Formula; Space group; System; Functional; Result; measured
GeN4Si2; #6; -; PBEsol; "polycrystalline shear wave velocity 5.097 km s⁻¹; Debye characteristic temperature from elastic data 760.4 K"; -
C2SiTi; #156; P3m1 configuration, 38% heteroatomic pairs; MACE-MPA-0 (machine-learned potential); "polycrystalline shear wave velocity 4.170 km s⁻¹; Debye characteristic temperature from elastic data 610.5 K"; -
ordered Sn0.1Si0.9; #82; -; GFN1-xTB (tight binding); "polycrystalline shear wave velocity 3.999 km s⁻¹; Debye characteristic temperature from elastic data 468.7 K"; -
ordered Si0.5Sn0.5; #12; -; PBEsol; "polycrystalline shear wave velocity 2.881 km s⁻¹; Debye characteristic temperature from elastic data 318.6 K"; -
Ge2S2SeSn2Te; #1; -; MACE-MPA-0 (machine-learned potential); "polycrystalline shear wave velocity 1.445 km s⁻¹; Debye characteristic temperature from elastic data 159.4 K"; -
CN3V4; #221; with the lattice vectors of Ti4CN3; PBE; "polycrystalline shear wave velocity 4.797 km s⁻¹; Debye characteristic temperature from elastic data 740.5 K; spin polarization P close to the Fermi level 2.34 %"; -
K2NbO6Ta; #225; -; PBEsol; "polycrystalline shear wave velocity 4.595 km s⁻¹; Debye characteristic temperature from elastic data 650.4 K"; -
As2BiO8Sb; #6; -; rVV10; "polycrystalline shear wave velocity 2.178 km s⁻¹; Debye characteristic temperature from elastic data 291.9 K"; -
GeO4Zr; #65; -; PW91; "polycrystalline shear wave velocity 4.247 km s⁻¹; Debye characteristic temperature from elastic data 622.6 K"; -
rock-salt InN; -; with the lattice vectors of HfN; PBE; "polycrystalline shear wave velocity 3.805 km s⁻¹; Debye characteristic temperature from elastic data 557.0 K"; unstrained InN (wurtzite, P63mc): Debye temperature = 660 K (calorimetric, calorimetry)
ordered MnSe0.5Te0.5; #21; -; PBEsol; "polycrystalline shear wave velocity 1.414 km s⁻¹; Debye characteristic temperature from elastic data 161.6 K"; -
MoAl; Cmmm; -; PBE; "polycrystalline shear wave velocity 3.425 km s⁻¹; Debye characteristic temperature from elastic data 458.9 K"; -
Ag3AsCa3P2; #143; -; PBEsol; "polycrystalline shear wave velocity 2.893 km s⁻¹; Debye characteristic temperature from elastic data 354.5 K"; -
SiCO4; P2; -; PBEsol; "polycrystalline shear wave velocity 4.994 km s⁻¹; Debye characteristic temperature from elastic data 774.5 K"; -
AsGaIn2P2; #44; -; PBEsol; "polycrystalline shear wave velocity 2.681 km s⁻¹; Debye characteristic temperature from elastic data 306.5 K"; -
ordered Ta0.5Nb0.5; #65; -; revPBE; "polycrystalline shear wave velocity 2.010 km s⁻¹; Debye characteristic temperature from elastic data 255.3 K"; Ta0.5Nb0.5 (alloy, Im-3m): Debye temperature = 239 K (calorimetric, T³ term of normal-state heat capacity)